First-principles data

Q: What does PBEsol give for Si3C2Ge [Imm2] (+0.8% uniaxial strain along [100])?
A: The DOS near E_F (about ±0.2 eV) is 0.129 states/eV per atom and the σ_uniaxial (tensile > 0) is 1.500 GPa.

Q: What does r²SCAN give for WMo2Al [Ama2] (+2.4% uniaxial strain along [001])?
A: The unit-cell edge length a is 4.914 Å, the b lattice parameter is 6.965 Å, the cell length c is 7.198 Å, the mass per unit volume is 10.86 g cm⁻³, the nearest-neighbor distance averaged over all atoms is 2.553 Å and the minimum first-shell distance around Al is 2.755 Å.

Q: What does PBEsol give for MgCdZn2S4 [P3m1] (-1.5% uniaxial strain along [0001])?
A: The strain averaged over the two transverse directions is 0.464 %.

Task: estimate the PBE result for SrFe3Ni6As5 [P63/mmc].
Answer: unit-cell edge length a 6.988 Å and cell length c 10.29 Å

Task: estimate the PBEsol result for Rb2PtS2 [Immm] (-3.6% uniaxial strain along [100]).
Answer: electron band mass 0.66 m₀

Q: What does PET-MAD-S 1.6 (machine-learned potential) give for macedonite (PbTiO3) (+1.6% biaxial strain in the (110) plane)?
A: The strain-induced change in total energy is 3.629 meV per atom and the ⟨σ_∥⟩ (tension positive) is 2.698 GPa.

Task: estimate the PBE result for ScVMnOs [F-43m] (remark: doubtful).
Answer: cell volume per atom 14.5 Å3/atom

Q: What does r²SCAN give for WMoN2 [P-3m1] (remark: doubtful: it includes the strain energy of another functional's geometry)?
A: The enthalpy of formation is -0.39 eV per atom.

Q: What does SevenNet-0 (machine-learned potential) give for tetrataenite (NiFe) (+1% uniaxial strain along [100])?
A: The strain-induced change in total energy is 0.623 meV per atom and the σ_uniaxial (tensile > 0) is 1.735 GPa.

Q: What does optB88-vdW give for cinnabar HgTe [P3121]?
A: The elastic stiffness constant C44 is 15.55 GPa, the ν_H is 0.283, the longitudinal acoustic velocity (polycrystalline average) is 2.155 km/s, the transverse elastic wave velocity in the polycrystal is 1.185 km/s and the θ_D^el is 122.5 K.
In the lab, HgTe (F-43m) shows a Poisson's ratio of 0.35 (290 K, Hill average from single-crystal stiffnesses) and a longitudinal speed of sound of 2.76 km/s (298 K). In the lab, HgTe (sphalerite, F-43m) shows a Debye temperature of 142 K (0 K).

Q: What does PBEsol give for Al6P5As [P3m1]?
A: The hole effective mass m_h* harmonically averaged over directions is 0.381 m₀, the G_Hill is 44.49 GPa, the Young's modulus (Voigt–Reuss–Hill average) is 113.5 GPa, the elastic stiffness constant C11 is 152.5 GPa and the elastic stiffness constant C12 is 55.15 GPa.

Task: estimate the PBE result for Mn2PI [Cm] (-2% uniaxial strain along [100]).
Answer: cell volume per atom 20.1 Å3/atom

Q: What does PBEsol give for Ca3Pb3Nb4S16 [C2/m]?
A: The electron band mass is 0.82 m₀.

Q: What does r²SCAN give for IrNi2Cu2 [I4/mmm]?
A: The DOS near E_F (about ±0.2 eV) is 1.170 states/eV per atom, the spin polarization near E_F is -48.93 % and the highest spin moment of any atom is 0.644 μB.

Q: What does LDA give for Hf2S3Se [P3m1] (+2.25% shear strain between [0001] and [11-20])?
A: The hole effective mass m_h* harmonically averaged over directions is 0.281 m₀.

Q: What does PBE give for WCoSi4 [P4/mmm]?
A: The cell volume per atom is 14.2 Å3/atom.

Task: estimate the PBEsol result for Li2AgAl [F-43m] (on the lattice of Li2AgIn).
Answer: elastic stiffness constant C44 37.94 GPa, ν_H 0.206, longitudinal acoustic velocity (polycrystalline average) 4.121 km/s, transverse elastic wave velocity in the polycrystal 2.508 km/s and θ_D^el 320.8 K

Task: estimate the PET-MAD-S 1.6 (machine-learned potential) result for HfZrSi2S8 [P422].
Answer: compression modulus 106 GPa

Task: estimate the rVV10 result for PtSeTe [P3m1] (at 2 GPa).
Answer: cell volume per atom 23.2 Å3/atom

Q: What does EAM (force field) give for Ta5Co11 [P4mm]?
A: The G_Hill is 78.37 GPa, the Young's modulus (Voigt–Reuss–Hill average) is 210.8 GPa, the elastic stiffness constant C11 is 289.8 GPa, the elastic stiffness constant C12 is 207.5 GPa, the elastic stiffness constant C13 is 193.2 GPa and the elastic stiffness constant C33 is 274.6 GPa.

Task: estimate the PBE result for HfTiO2 [P321] (remark: doubtful: it includes the strain energy of another functional's geometry).
Answer: enthalpy of formation -2.60 eV per atom

Q: What does PET-OMAD-S (machine-learned potential) give for SrCl2 [Pnnm]?
A: The G_Hill is 9.43 GPa, the Young's modulus (Voigt–Reuss–Hill average) is 25.56 GPa, the ν_H is 0.355, the longitudinal acoustic velocity (polycrystalline average) is 3.941 km/s, the transverse elastic wave velocity in the polycrystal is 1.869 km/s and the θ_D^el is 196.2 K.
Experimentally, SrCl2 (Fm-3m) has a Poisson's ratio of 0.292 and a longitudinal speed of sound of 4.3 km/s (195 K, orientational average). Experimentally, SrCl2 (fluorite, Fm-3m) has a shear modulus of 14.34 GPa (single crystal, 300 K, isotropic Hill average from single-crystal elastic constants, ultrasonic pulse), a transverse speed of sound of 2.168 km/s (300 K, isotropic Hill average from single-crystal constants, pulse ultrasonic elastic constants) and a Debye temperature of 235.7 K (single crystal, 300 K, from elastic constants, isotropic Hill average from single-crystal elastic constants, ultrasonic pulse).

Task: estimate the PBEsol result for TaWCN [R3m] (-3% uniaxial strain along [0001]).
Answer: DOS near E_F (about ±0.2 eV) 0.343 states/eV per atom, mean Fermi velocity ⟨v_F⟩ 6.372 10⁵ m/s, strain-induced change in total energy 10.02 meV per atom and σ_uniaxial (tensile > 0) -9.938 GPa

Q: What does PBEsol give for La2YAl3O9 [Cmmm] (at 6 GPa)?
A: The cell volume per atom is 10.2 Å3/atom.